DFT results

compound & space group & experiment & functional & result \\
\hline
Fe$_{6}$C & C2/m & - & DFT-r2SCAN & formation energy 0.10 eV atom⁻¹ \\
Ca2SbCl & I41/amd & - & diffusion Monte Carlo on cohesion (with LDA's fixed nodes, against r2SCAN+rVV10) & ΔE$_{coh}$ (DMC − DFT) -0.34 eV atom⁻¹ \\
RbLiSb$_{2}$O$_{6}$ & P-31m & - & r2SCAN+rVV10 & shear elastic modulus 30.2 GPa; modulus of elasticity in tension 77.4 GPa \\
Cs$_{2}$KPbF$_{5}$ & I4mm & - & DFT-HSE06 & calculated minimum vertical gap between the valence and conduction bands 6.03 eV \\
YAgS$_{2}$ & I4$_{1}$md & - & r2SCAN+rVV10 & V/N 21.6 Å³ per atom \\
Li$_{5}$BrCl$_{4}$ & Cmcm & - & DFT-PBE & calculated density 2.03 g/cm3; formation energy with respect to competing phases 25 meV atom⁻¹; cohesive energy per atom 3.30 eV atom⁻¹ \\
barium titanium sulfide & P6$_{3}$mc & BaTiS3 (hexagonal room-temperature phase, P63cm): band gap = 0.3 eV (300 K, scanning tunnelling spectroscopy) & DFT-HSE06 & calculated minimum vertical gap between the valence and conduction bands 0.74 eV \\
TlBi2O4Br & P4/mmm & - & r2SCAN+rVV10 & calculated density 9.26 g/cm3; cohesive energy per atom 3.74 eV atom⁻¹ \\